Calculated properties

Within PET-OMat-S (machine-learned potential), Ir4Ni [R-3m] (-1% biaxial strain in the (0001) plane) (remark: without LO-TO splitting) is found to have a highest zone-center phonon of 251 cm⁻¹.

Ag3Au5 [Amm2] was studied in EAM (force field) (remark: without LO-TO splitting), where its highest zone-center phonon equals 168 cm⁻¹.

TaVCu6Zn4 [I4/mmm] was studied in DFT-PBEsol (remark: without LO-TO splitting), where its highest zone-center phonon equals 283 cm⁻¹.

Within SevenNet-0 (machine-learned potential), lanthanum copper oxytelluride [P4/nmm] (lattice fixed to that of AcCuOTe) (remark: without LO-TO splitting) is found to have a highest zone-center phonon of 389 cm⁻¹.

Within DFT-PBEsol, Cu2ScAlSe4 [I-42m] (remark: without LO-TO splitting) is found to have a highest zone-center phonon of 348 cm⁻¹.

Within DFT-PBEsol, thorium dioxide [Fm-3m] (under 12 GPa pressure) (remark: without LO-TO splitting) is found to have a highest zone-center phonon of 487 cm⁻¹. Experimentally, ThO2 (Fm-3m) at ambient pressure has a highest zone-centre phonon of 465.7 cm⁻¹ (Raman).

Within DFT-r2SCAN, TiTaMo2O6 [R3] (on the lattice of TiVMo2O6) (remark: without LO-TO splitting) is found to have a highest zone-center phonon of 618 cm⁻¹.

Within DFT-HSE06, OsCu5 [Cmmm] (remark: without LO-TO splitting) is found to have a highest zone-center phonon of 235 cm⁻¹.

Within DFT-r2SCAN, chalcopyrite AgGaSe2 [I-42d] (remark: without LO-TO splitting) is found to have a highest zone-center phonon of 240 cm⁻¹. Experimentally, AgGaSe2 (I-42d) has a highest zone-centre phonon of 254.8 cm⁻¹ (Raman scattering).

Within rVV10, barium stannate [C2/m] (lattice fixed to that of PbSnO3) (remark: without LO-TO splitting) is found to have a highest zone-center phonon of 641 cm⁻¹. Measurements on BaSnO3 (cubic perovskite, Pm-3m) find a highest zone-centre phonon of 723 cm⁻¹ (single crystal, LO3 mode, flux-grown, far-IR spectroscopy).

Within MACE-MPA-0 (machine-learned potential), AlSn3Cu2 [Fmm2] ([010] axis strained uniaxially by -1.2%) (remark: without LO-TO splitting) is found to have a highest zone-center phonon of 146 cm⁻¹.

Within DFT-PBEsol, Hg2ZnSSe2 [Imm2] (remark: without LO-TO splitting) is found to have a highest zone-center phonon of 261 cm⁻¹.

HfCu4Ga [F-43m] was studied in MACE-MPA-0 (machine-learned potential) (remark: without LO-TO splitting), where its highest zone-center phonon equals 317 cm⁻¹.

Within DFT-HSE06, D022 NbPd3 [I4/mmm] (remark: without LO-TO splitting) is found to have a highest zone-center phonon of 213 cm⁻¹.

MoCo2 [Cmcm] (at 20 GPa) was studied in DFT-HSE06 (remark: without LO-TO splitting), where its highest zone-center phonon equals 338 cm⁻¹.

Within DFT (LDA), silicon monosulfide [Cmc21] (under biaxial strain of +2% in the (010) plane) (remark: doubtful: the cell's symmetry or starting geometry may have kept it from a lower structure; without LO-TO splitting) is found to have a highest zone-center phonon of 576 cm⁻¹.

stibnite (antimony trisulfide) (under biaxial strain of +3% in the (001) plane) was studied in r²SCAN+D3(BJ) (remark: without LO-TO splitting), where its highest zone-center phonon equals 341 cm⁻¹.

1T-PtS2 [P-3m1] (-3% biaxial strain in the (10-10) plane) was studied in DFT (LDA) (remark: without LO-TO splitting), where its highest zone-center phonon equals 355 cm⁻¹. When PtS2 (P-3m1) is measured, the highest zone-centre phonon is 343 cm⁻¹ (film, Raman).

Within MACE-MPA-0+D3(BJ) (machine-learned potential), TeCl3 [Cm] (under 2 GPa pressure) (remark: without LO-TO splitting) is found to have a highest zone-center phonon of 300 cm⁻¹.

Within DFT-r2SCAN, Ag2ZnPbTe4 [I-42m] (at 4 GPa) (remark: without LO-TO splitting) is found to have a highest zone-center phonon of 207 cm⁻¹.

Y6Zn4GaSn [C2/m] was studied in DFT-PBEsol (remark: without LO-TO splitting), where its highest zone-center phonon equals 185 cm⁻¹.

Ga3BNP3 [Cm] was studied in MACE-MPA-0 (machine-learned potential) (remark: without LO-TO splitting), where its highest zone-center phonon equals 599 cm⁻¹.

BaTl2As2 [R-3m] was studied in DFT-r2SCAN (remark: without LO-TO splitting), where its highest zone-center phonon equals 157 cm⁻¹.

Within DFT-PBEsol, Cd6HgSe3Te4 [R3m] (remark: without LO-TO splitting) is found to have a highest zone-center phonon of 185 cm⁻¹.

Within DFT-PBEsol, Cu2GaAlSe4 [I-4] (+1.8% shear, axes [110] and [001]) (remark: without LO-TO splitting) is found to have a highest zone-center phonon of 345 cm⁻¹.

Within DFT-r2SCAN, NbNi6Cd [P4/mmm] (remark: without LO-TO splitting) is found to have a highest zone-center phonon of 268 cm⁻¹.

SnCd4S2Te3 [R3m] was studied in DFT-HSE06 (remark: without LO-TO splitting), where its highest zone-center phonon equals 256 cm⁻¹.

Within DFT-HSE06, Cs2TlCl3 [Immm] (+1.5% biaxial strain in the (001) plane) (remark: without LO-TO splitting) is found to have a highest zone-center phonon of 121 cm⁻¹.

Within WC, Cs2SCl6 [Fm-3m] (remark: without LO-TO splitting) is found to have a highest zone-center phonon of 348 cm⁻¹.

HfNi2Si2 [I4/mmm] (at 20 GPa) was studied in DFT-PBEsol (remark: without LO-TO splitting), where its highest zone-center phonon equals 601 cm⁻¹.

Within SevenNet-l3i5 (machine-learned potential), Ge3Si7 [Imm2] (+0.5% uniaxial strain along [010]) (remark: without LO-TO splitting) is found to have a highest zone-center phonon of 441 cm⁻¹. Experimentally, Ge3Si7 (alloy, Fd-3m) has a highest zone-centre phonon of 499 cm⁻¹ (film, Raman).

Al5As3Sb2 [Imm2] was studied in DFT-PBEsol (remark: without LO-TO splitting), where its highest zone-center phonon equals 351 cm⁻¹.